First-principles data

pyrite-type NiS<sub>2</sub> (#205) by vdW-DF3-opt2 -> lattice parameter a 5.591 Å [lab value: a = 5.687 Å]
EuCdGeS<sub>4</sub> (#40) by PBE0 -> lattice parameter a 10.383 Å, cell parameter along the b axis 10.282 Å, c 6.462 Å
Ta<sub>2</sub>NiS<sub>5</sub> (#63) by BEEF-vdW -> lattice parameter a 3.441 Å, cell parameter along the b axis 13.020 Å, c 15.240 Å [lab value: a = 3.415, b = 12.146, c = 15.097 Å (orthorhombic, earlier experimental structure determination, on the paper's own axes)]
ZrSnS<sub>3</sub> (#62) by r²SCANh -> lattice parameter a 9.447 Å, cell parameter along the b axis 3.738 Å, c 14.173 Å [lab value: a = 9.188, b = 3.717, c = 13.839 Å (295 K, diffraction, on the paper's own axes)]
KSb5S8 (Pc) by r²SCAN+rVV10 -> lattice parameter a 8.183 Å, cell parameter along the b axis 19.437 Å, c 12.074 Å, unit cell parameter beta 131.16 deg
wurtzite-stannite Cu<sub>2</sub>CdSiS<sub>4</sub> by r²SCAN+rVV10 -> lattice parameter a 7.581 Å, cell parameter along the b axis 6.406 Å, c 6.219 Å [lab value: a = 7.609, b = 6.481, c = 6.249 Å (single crystal, 296 K, single-crystal XRD, on the paper's own axes)]
LuAg<sub>2</sub> (#139) by HSEsol -> lattice parameter a 3.612 Å, c 9.092 Å [lab value: a = 3.628, c = 9.113 Å (MoSi2 type)]
skutterudite RhAs<sub>3</sub> by SCAN -> lattice parameter a 8.458 Å [lab value: a = 8.443 Å (skutterudite, 298 K)]
tetragonal KO<sub>2</sub> (#139) by BEEF-vdW -> lattice parameter a 4.018 Å, c 6.934 Å [lab value: a = 5.704 Å (low-temperature, CaC2 type, larger face-centred tetragonal cell)]
Na<sub>2</sub>SiO<sub>3</sub> (#36) by AM05 -> lattice parameter a 10.598 Å, cell parameter along the b axis 6.134 Å, c 4.849 Å [lab value: a = 10.43, b = 6.02, c = 4.81 Å (diffraction, on the paper's own axes)]
Ti4Ni2O (Fd-3m) by revPBE+D3 -> lattice parameter a 11.119 Å [lab value: a = 11.328 Å (X-ray and neutron powder diffraction)]
MnPSe3 (R-3) by vdW-DF2 -> lattice parameter a 6.604 Å, c 20.805 Å [lab value: a = 6.38 Å]